Computed values

* WMoNiAl (space group F-43m): DFT-PBEsol average DOS within approximately ±0.2 eV of the Fermi level 0.833 states/eV per atom, ⟨v<sub>F</sub>⟩ 3.105 10⁵ m/s, G<sub>VRH</sub> 67.96 GPa, VRH Young's modulus 185.3 GPa, stiffness matrix element C11 277.4 GPa, stiffness matrix element C12 200.6 GPa
* CdAl<sub>2</sub>Se<sub>3</sub>Te (space group P1): DFT (LDA) effective mass of electrons 0.17 m₀
* SnSi2Ge3 (space group Cm), +1% biaxial strain in the (001) plane: PET-OMAD-S (machine-learned potential) (remark: without LO-TO splitting) highest-frequency Γ mode without LO–TO splitting 439 cm-1
* tetragonal GeLi₂S₄Zn (space group I4̄2m, tetragonal): DFT-HSE06 calculated E<sub>g</sub> (direct) 3.411 eV [measured: GeLi2S4Zn (β, monoclinic, Pc): band gap 3.49 eV]
* NbZrCN (space group R3m): DFT-HSE06 (remark: without LO-TO splitting) highest-frequency Γ mode without LO–TO splitting 640 cm-1
* Zn<sub>5</sub>Se<sub>3</sub>Te<sub>2</sub> (space group R3m): DFT-r2SCAN direction-averaged hole mass m<sub>h</sub> (harmonic mean) 0.265 m₀
* Hf2Mn3Fe (space group R-3m), -1% uniaxial strain along [0001]: DFT-r2SCAN average DOS within approximately ±0.2 eV of the Fermi level 0.656 states/eV per atom, spin polarization near E<sub>F</sub> 40.80 %, largest on-site spin moment 2.025 μB
* MgZn<sub>2</sub>O<sub>3</sub> (space group I-4m2), pressurized to 4 GPa: DFT-r2SCAN length of lattice vector a 3.210 angstrom, length of lattice vector c 13.42 angstrom, volumetric mass density 4.876 g/cm³, avg. NN distance r<sub>NN</sub> 1.952 angstrom, shortest Zn nearest-neighbour distance 1.962 angstrom, maximum distance from Zn to its first-shell neighbors 1.964 angstrom
* high-temperature hexagonal barium aluminate, uniaxial strain ∥ [1-100]: -0.75%: B3LYP+SOC (remark: without LO-TO splitting) highest-frequency Γ mode without LO–TO splitting 955 cm-1
* SnGe<sub>4</sub>C (space group I-4m2): DFT-PBEsol volume 20.4 Å³ per atom
* rocksalt strontium oxide: mBEEF volume 17.5 Å³ per atom [measured: volume 17.18 Å³/atom (diffraction)]
* In2SnS (space group R-3m): DFT-HSE06 stiffness matrix element C44 20.50 GPa
* CsKNa<sub>2</sub>Te<sub>2</sub> (space group P4mm), +2.4% (110) biaxial strain, out-of-plane dimension fixed: DD-RSH-CAM calculated band gap 3.36 eV
* Sn5GeSi3C (space group Cm): DFT-PBEsol average DOS within approximately ±0.4 eV of the Fermi level 0.089 states/eV per atom, maximum zone-centre phonon frequency ω<sub>max</sub> of the modelled cell 541.6 cm-1, mixing energy relative to Sn<sub>5</sub>GeSi<sub>4</sub> and Sn<sub>5</sub>GeC<sub>4</sub> in the Imm2 structure 46.92 meV per atom
* Pb<sub>3</sub>Zr<sub>2</sub>HfO<sub>9</sub> (space group P3m1): DFT-PBEsol lowest q = 0 optical phonon frequency ν<sub>opt</sub> (minus sign if imaginary) 30.15 cm-1, one-third of the trace of the high-frequency dielectric tensor 5.977, long-wavelength refractive index n<sub>∞</sub> averaged over polarisation directions 2.445, n<sub>e</sub> − n<sub>o</sub> -0.055
* AlBNP (space group P3m1), +1.5% biaxial strain in the (0001) plane: PET-OMAD-S (machine-learned potential) volume 11.7 Å³ per atom
* Pb<sub>6</sub>S<sub>2</sub>SeTe<sub>3</sub> (space group C2/m): DFT-r2SCAN (remark: without LO-TO splitting) highest-frequency Γ mode without LO–TO splitting 158 cm-1
* orthorhombic silicon disulfide, ε = -2.25% along [010], all other strain components zero: SevenNet-l3i5+D3(BJ) (machine-learned potential) total energy per atom referenced to zero strain 0.673 meV per atom, uniaxial stress (+ tensile, − compressive) -0.429 GPa
* Ge<sub>5</sub>Si<sub>3</sub> (space group R3m): PET-OMAD-S (machine-learned potential) (remark: without LO-TO splitting) highest-frequency Γ mode without LO–TO splitting 396 cm-1
* CdAgZn (space group P-6m2): vdW-DF3-opt2 average DOS within approximately ±0.2 eV of the Fermi level 0.247 states/eV per atom, ⟨v<sub>F</sub>⟩ 11.36 10⁵ m/s
* LaBS<sub>3</sub> (space group C2/m): DFT-r2SCAN lowest q = 0 optical phonon frequency ν<sub>opt</sub> (minus sign if imaginary) 72.12 cm-1, one-third of the trace of the high-frequency dielectric tensor 6.825, long-wavelength refractive index n<sub>∞</sub> averaged over polarisation directions 2.612
* SrMg2ZnGa (space group I4mm): DFT-PBEsol ΔH<sub>f</sub> -0.25 eV/atom
* CaRuIrSi<sub>2</sub> (space group I-4m2): DFT-r2SCAN ρλ along the c-axis 11.10 10⁻¹⁶ Ω m²
* Ti<sub>5</sub>MoCo<sub>4</sub> (space group P4/mmm): rMS-RPBEl average DOS within approximately ±0.2 eV of the Fermi level 1.002 states/eV per atom
* Zr<sub>2</sub>ZnIn (space group Cmmm): revTPSS volume 19.6 Å³ per atom
* TaVCr4Ga2 (space group I4/mmm): DFT-PBEsol (remark: doubtful) average DOS within approximately ±0.2 eV of the Fermi level 1.048 states/eV per atom, spin polarization near E<sub>F</sub> 39.08 %, G<sub>VRH</sub> 93.37 GPa, VRH Young's modulus 238.4 GPa, stiffness matrix element C11 249.4 GPa, stiffness matrix element C12 120.6 GPa
* Ti<sub>4</sub>AgZn (space group P4/mmm): DFT-r2SCAN ρλ along the c-axis 17.03 10⁻¹⁶ Ω m²
* BaPt<sub>2</sub>Ni (space group R-3m), constrained to the BaIr<sub>2</sub>Ni lattice: DFT-r2SCAN electron-phonon resistivity at 300 K 16.4 μΩ-cm
* RhGa<sub>2</sub> (space group I4/mcm): DFT-r2SCAN (remark: doubtful) volume 16.9 Å³ per atom
* MgAg<sub>2</sub>Sn (space group P4/mmm): DFT-PBEsol ΔH<sub>f</sub> -0.15 eV/atom
* Ti2VSn (space group Ama2): DFT-PBEsol lowest q = 0 optical phonon frequency ν<sub>opt</sub> (minus sign if imaginary) 75.10 cm-1
* RuCu<sub>5</sub> (space group Cmmm): r2SCAN+rVV10 average DOS within approximately ±0.2 eV of the Fermi level 0.771 states/eV per atom